{"formula": "Hf2TiCN2", "sg": "P3m1", "xc": "DFT-PBEsol", "atomic volume [Å3/atom]": 11}
{"formula": "CsCl-type AuMg", "xc": "DFT (LDA)", "θD^el [K]": 256.0}
{"formula": "SrCa3O4", "sg": "Pm-3m", "xc": "PBE+D3", "remark": "doubtful: it includes the strain energy of another functional's geometry", "formation energy from the elements [eV/atom]": -3.0}
{"formula": "delafossite CuLaO2", "xc": "PBE+U", "remark": "doubtful", "mh* (harmonic average over directions) [m0]": 4.149}
{"formula": "TiCu2Al", "sg": "Fm-3m", "case": "at 4 GPa", "xc": "DFT-PBEsol", "remark": "without LO-TO splitting", "highest-frequency Γ mode without LO–TO splitting [cm⁻¹]": 307}
{"formula": "InMgLi2", "sg": "Fm-3m", "xc": "DFT-PBEsol", "density of states within about 0.2 eV of the Fermi energy [states/eV per atom]": 0.303, "average vF [10⁵ m/s]": 9.996, "G_VRH [GPa]": 23.54, "Hill-averaged Young's modulus [GPa]": 57.11, "second-order elastic constant C11 [GPa]": 45.03, "second-order elastic constant C12 [GPa]": 27.26}
{"formula": "magnesite (MgCO3)", "xc": "optB88-vdW", "atomic volume [Å3/atom]": 10, "expt.": "volume 9.29 Å³/atom (diffraction)"}
{"formula": "SnZnLu", "sg": "F-43m", "case": "lattice parameters set to LuAuSn values", "xc": "DFT-PBEsol", "density of states within about 0.2 eV of the Fermi energy [states/eV per atom]": 0.593, "average vF [10⁵ m/s]": 6.108}
{"formula": "TiWRhCu", "sg": "P4mm", "xc": "PET-OMAD-S (machine-learned potential)", "remark": "without LO-TO splitting", "highest-frequency Γ mode without LO–TO splitting [cm⁻¹]": 272}
{"formula": "ordered Ga0.25Sc0.25In0.5N", "sg": "R-3m", "xc": "PET-OMAD-S (machine-learned potential)", "formation energy from the elements [eV/atom]": -0.4}
{"formula": "6H-SiC", "sg": "P63mc", "case": "ε_[0001] = +0.8%, uniaxial", "xc": "DFT-PBEsol", "remark": "without LO-TO splitting", "highest-frequency Γ mode without LO–TO splitting [cm⁻¹]": 919, "expt.": "unstrained SiC (3-layer polytype, F-43m): highest zone-centre phonon 795 cm⁻¹ (Raman)"}
{"formula": "CaAlSiH", "sg": "P3m1", "xc": "PET-MAD-S 1.6 (machine-learned potential)", "atomic volume [Å3/atom]": 17}
{"formula": "MoB", "sg": "I41/amd", "xc": "DFT-r2SCAN", "density of states within about 0.2 eV of the Fermi energy [states/eV per atom]": 0.314}
{"formula": "ordered ZnS0.5Te0.5", "sg": "P-4m2", "case": "(001) plane strained biaxially by +2.4%", "xc": "optB86b-vdW", "conduction-band effective mass [m0]": 0.12}
{"formula": "VHfN2", "sg": "R3m", "xc": "DFT-r2SCAN", "directionally averaged resistivity–mean free path product [10⁻¹⁶ Ω m²]": 20.56, "basal-plane resistivity scaling figure of merit (ρ0λ) [10⁻¹⁶ Ω m²]": 18.79, "c-axis resistivity–mean free path product [10⁻¹⁶ Ω m²]": 25.33}
{"formula": "NaTl-type GaLi", "xc": "PBE+D3(BJ)", "remark": "doubtful", "density of states within about 0.2 eV of the Fermi energy [states/eV per atom]": 0.118}